First-principles data

## SrCaTi2O6 (R3), no spin
r2SCAN+rVV10 results
density: 4.59 g/cm³
cohesion energy: 6.61 eV atom⁻¹

## GaSi2P (#160)
a learned potential, harmonic, on a structure that the potential relaxed and DFT didn't results
lowest zone-center optical phonon frequency (MLIP, imaginary shown as negative): 99 cm^-1
maximum phonon frequency at Γ from a machine-learned interatomic potential (no NAC): 522 cm^-1
MLIP-predicted frequency of the softest cell-doubling mode (negative for an unstable mode): 71 cm^-1
largest imaginary phonon frequency from a machine-learning potential (given as negative, 0 if none): 0 cm^-1
MLIP maximum phonon frequency: 523 cm^-1
MLIP-predicted mean phonon wavenumber: 299 cm^-1

## KInO2 (#194)
DFT-r2SCAN results
magnetization M: 0.00 μB/atom

## Li3Ga2 (#166)
anisotropic Eliashberg theory in r2SCAN results
T_c (anisotropic Eliashberg, r2SCAN): 0.2 K

## SrGeAs2 (#122)
r2SCAN+rVV10 results
cell volume per atom: 26.3 Å3/atom

## Cs2PbBi2Te5 (#160)
r2SCAN+rVV10 results
cell volume per atom: 39.2 Å3/atom

## chalcopyrite silver selenogallate
r2SCAN+rVV10 results
cell volume per atom: 24.5 Å3/atom
measured: volume 24.26 Å³/atom (diffraction)

## NaYTe2 (#166)
DFT-HSE06 results
ΔH_f: -1.55 eV atom⁻¹

## KWO3 (#221)
DFT-r2SCAN results
density: 7.45 g/cm³
energy above the lowest-energy combination of other phases: -8 meV atom⁻¹
cohesion energy: 5.80 eV atom⁻¹
N(E_F): 0.20 per eV per atom

## Hf3Ni4Bi4 (#215)
DFT-r2SCAN results
density: 11.43 g/cm³
cohesion energy: 4.58 eV atom⁻¹

## NaBaSeF (#129)
the Bethe-Salpeter equation (on r2SCAN's bands) results
total oscillator strength of the first bright excitonic transition: 4.18 per nm³
E(S_1) − E(T_1): 135.9 meV
oscillator strength of the first bright exciton along its strongest polarization direction: 6.3 per nm³
E_b^BSE (lowest singlet exciton): 0.449 eV
first bright exciton energy above S_1: 0.000 meV
E(first non-dark singlet) − E(S_1): 0.000 meV

## B2 YTl
DFT-r2SCAN results
energy width ΔE of the transparent range above the lowest plasmon resonance: 0.62 eV
spectral bandwidth of optical hyperbolicity: 0.00 eV
chroma C*: 4
lightness in CIE L*a*b* colour space: 84
a* (+ red, − green): -2
colour coordinate b*: 2

## BaLaFeO4 (#107)
DFT-r2SCAN results
VB1–VB2 splitting at the VBM: 0.96 eV
closest approach in energy of the next band to the lowest conduction band in the vicinity of the CBM: 0.00 eV
closest approach in energy of the top valence band to the next lower band around the VBM: 0.56 eV

## ZrTi2S6 (#148)
r2SCAN+rVV10 results
density: 3.42 g/cm³
energy above the lowest-energy combination of other phases: 17 meV atom⁻¹
cohesion energy: 5.40 eV atom⁻¹

## ZrBeB (#51)
anisotropic Eliashberg theory in r2SCAN results
T_c (anisotropic Eliashberg, r2SCAN): 0.0 K

## Na4ZnPCl3 (#194), gap: HSE06, wavelength: 589, thickness: 500
an independent-particle absorption spectrum (r2SCAN, shifted to HSE06's gap) results
computed energy of the absorption threshold above the fundamental gap: 0.03 eV
n(589 nm): 2.12
double refraction for 589 nm light: 0.429

## ordered Hg0.5Cd0.5O (#12)
r2SCAN+D4, averaged at 300 K results
mean hole effective mass m_h*: 1.31 m₀

## TiNiSi-type YPdAl
DFT-r2SCAN results
magnetization M: 0.00 μB/atom

## LiCdSb (P63mc)
r2SCAN+rVV10 results
energy above the lowest-energy combination of other phases: 44 meV atom⁻¹

## BaCaGe (P4/nmm)
r2SCAN+rVV10 results
magnetization M: 0.00 μB/atom

## RbAuP (#64)
PBEsol, on the structure from r2SCAN+rVV10 results
PBEsol high-frequency dielectric constant: 7.78

## Al6Si4Sb (R-3c)
DFT-r2SCAN results
flat-surface absorptance averaged over the solar spectrum: 18 %
LSPR quality factor −ε′/ε″ (λ = 350 nm): 1.61
spectral reflectance at 350 nm: 79 %
luminous transmittance in daylight (10 nm film): 8 %
reflectivity difference ΔR between polarisations at λ = 350 nm: 3 points
middle principal plasma frequency normalised by the highest: 0.99

## LiCuH3 (#221)
linear response in r2SCAN results
dimensionless e-ph coupling constant: 0.76

## LaBiO2Br2 (P21/m)
r2SCAN+D4 results
lowest optical phonon frequency at Γ: 62 cm^-1
highest Γ-point phonon frequency including LO–TO splitting: 535 cm^-1
smallest principal static dielectric constant: 9.15

## BaAu2 (P6/mmm)
DFT-r2SCAN results
density: 10.36 g/cm³
cohesion energy: 3.78 eV atom⁻¹
N(E_F): 0.29 per eV per atom

## ZrNi4P2 (#136)
r2SCAN+rVV10 results
largest principal plasma frequency: 3.51 eV
plasma frequency ratio (largest/intermediate): 1.1

## Sc3N2S (P63/mmc)
DFT-r2SCAN results
bulk resistivity at room temperature: 17.7 micro-ohm cm

## strontium disulfide (SrS2) (#127)
DFT-r2SCAN results
computed minimum vertical gap between the valence and conduction bands: 2.21 eV

## lithium fluoride (LiF) (#194)
DFT-r2SCAN results
ΔH_f: -3.13 eV atom⁻¹
measured: LiF (Fm-3m): formation enthalpy -616.9 kJ/mol, or -3.197 eV/atom (298 K, NIST-JANAF thermochemical tables)

## AgAu3Bi2 (R-3m)
PBEsol with the coupling to phonons results
γ: 4.95 mJ/(mol K²)

## Ba2(NO3)(OH)3 (#189)
r2SCAN+rVV10 results
remark: without LO-TO splitting
top zone-centre optical mode: 3765 cm^-1

## ThOsPO (#129)
DFT-r2SCAN results
ΔH_f: -2.14 eV atom⁻¹